V₂Ir₅Pt (space group Amm2) was studied in DFT-r2SCAN, where its V/N equals 14 Å³/atom.

Ca₃SbN (space group P6₃/mmc) was studied in DFT-r2SCAN, where its V/N equals 24 Å³/atom. Experimentally, Ca3SbN (Pm-3m) has a volume of 22.87 Å³/atom (diffraction).